DFT results

Calculations on calcite-type iron borate with vdW-DF2 yield a calculated minimum direct band gap of 0.71 eV.
Calculations on rock-salt VN (Fm-3m) with LDA yield a bulk modulus of 369 GPa. When VN (Fm-3m) is measured, the bulk modulus is 268 GPa (single crystal, film, Voigt-Reuss-Hill average of measured single-crystal elastic constants).
With rVV10, we obtain for orpiment (arsenic(III) sulfide) (P2$_{1}$/c) a formation energy per atom of -0.16 eV/atom. Measurements on it find a formation enthalpy of -85.8 kJ/mol (α, orpiment, 298.15 K).
Calculations on rock-salt quicklime (Fm-3m) with GGA-PBE yield a formation energy per atom of -2.95 eV/atom. As measured, it has a formation enthalpy of -635.1 kJ/mol (cubic, 298 K).
With r²SCAN0, we obtain for orthorhombic AgVO$_{2}$(IO$_{3}$)$_{2}$ (Pccn) a cell parameter a of 10.588 angstrom, a unit-cell parameter b of 17.941 angstrom and a c of 14.114 angstrom.
Calculations on Heusler Co$_{2}$VGa with r²SCAN yield a volume per atom of 11.7 A^3/atom. As measured, Co2VGa (Fm-3m) has a volume of 12.08 Å³/atom (diffraction).
With BEEF-vdW, we obtain for α-sodium thioantimonate (remark: without LO-TO splitting) a top zone-centre optical mode of 373 cm-1.
With GGA-PBEsol, we obtain for wurtzite gallium nitride (on the r2SCAN structure) (remark: on the structure from r²SCAN, of the electrons alone, at long wavelengths) an optical index n of 2.43 and a linear birefringence of 0.0375. As measured, it has a refractive index of 2.35 (wurtzite, at 1000 nm).
Calculations on cubic KTO with r²SCAN yield a high-frequency dielectric constant of 4.90. In experiments on KTaO3 (Pm-3m), the electronic permittivity is 4.592.
Calculations on delafossite cuprous chromite with r²SCAN+rVV10 yield a C$_{33}$ of 513 GPa, a C$_{44}$ of 31.1 GPa and a C$_{66}$ of 76.2 GPa. In experiments on it, the C33 is 470 GPa (experimental value quoted from Aktas et al.).
With SCAN, we obtain for cubic aluminum (Al) (Fm-3m) a bulk modulus of 80 GPa. As measured, it has a bulk modulus of 70 GPa.
With MACE-MPA-0 (a learned potential that was trained on PBE), at its own relaxed structure and not DFT's, we obtain for C40 niobium disilicide a formation energy per atom of -0.57 eV/atom. In the lab, it shows a formation enthalpy of -138 kJ/mol, or -0.477 eV/atom (298 K).
Calculations on GdRu2 (P63/mmc) with vdW-DF-cx yield a net magnetic moment μ of 2.28 μB per atom. When it is measured, the saturation moment per atom is 2.1 μB (MgZn2 type, 0 K).
Calculations on Er3Al5O12 (Ia-3d) with SCAN yield a cell parameter a of 11.902 angstrom. Experimentally, it has a = 11.983 Å (295 K, diffraction).
Calculations on γ-nickel orthosilicate with HSE06+D3 (remark: D3 may have made this false) yield a Ni spin moment of 1.71 Bohr magnetons. As measured, Ni2SiO4 (Pnma) has an ordered moment of 2.08 μB (for Ni, 2 K, neutron powder diffraction).
Calculations on anosovite-type tantalum(V) nitride with r²SCAN yield a formation energy per atom of -1.26 eV/atom. Experiment gives Ta3N5 (Cmcm) a formation enthalpy of -849.8 kJ/mol (powder, high-temperature oxide melt drop solution calorimetry).
Calculations on orthorhombic KAg$_{11}$V$_{4}$O$_{16}$ (Pbca) with PBE0 yield a formation energy per atom of -1.26 eV/atom.
With optB86b-vdW, we obtain for cubic rubidium borohydride (F-43m) a C$_{33}$ of 37.9 GPa, a C$_{44}$ of 5.2 GPa and a C$_{66}$ of 5.2 GPa.
With GGA-PBE, we obtain for cubic cobalt disulfide (CoS$_{2}$) (Pa-3) an orientation-averaged shear modulus G of 73.5 GPa, an E (polycrystalline average) of 182 GPa, a Poisson coefficient ν in the isotropic approximation of 0.242, a C$_{11}$ of 216 GPa, a C$_{12}$ of 68.2 GPa and a C$_{13}$ of 68.2 GPa.
Calculations on cubic perovskite potassium manganese fluoride (Pm-3m) with revPBE+D3 yield a C$_{33}$ of 97.6 GPa, a C$_{44}$ of 23.6 GPa and a C$_{66}$ of 23.6 GPa. Experimentally, KMnF3 (Pm-3m) has a C44 of 25.6 GPa (perovskite, single crystal, 298 K, Brillouin light scattering).
Calculations on orthorhombic Sb2Se3 (Pnma) with RPBE (remark: it relaxed far from the starting structure) yield a low-frequency dielectric constant of 44.2. Experimentally, it has a static permittivity of 110 (at 10 GHz, approximate).
Calculations on orthorhombic praseodymium scandate (PrScO$_{3}$) (Pnma) with vdW-DF3-opt2 yield a formation energy per atom of -3.71 eV/atom.
With BLYP, we obtain for monoclinic gold monoselenide (AuSe) (C2/m) (remark: it relaxed far from the starting structure) a volume per atom of 67.6 A^3/atom. As measured, AuSe (C2/m) has a volume of 23.02 Å³/atom (diffraction).
Calculations on C15 ZrMo$_{2}$ with RPBE yield a cell parameter a of 7.653 angstrom. Experimentally, ZrMo2 (Fd-3m) has a = 7.581 Å (MgCu2 type).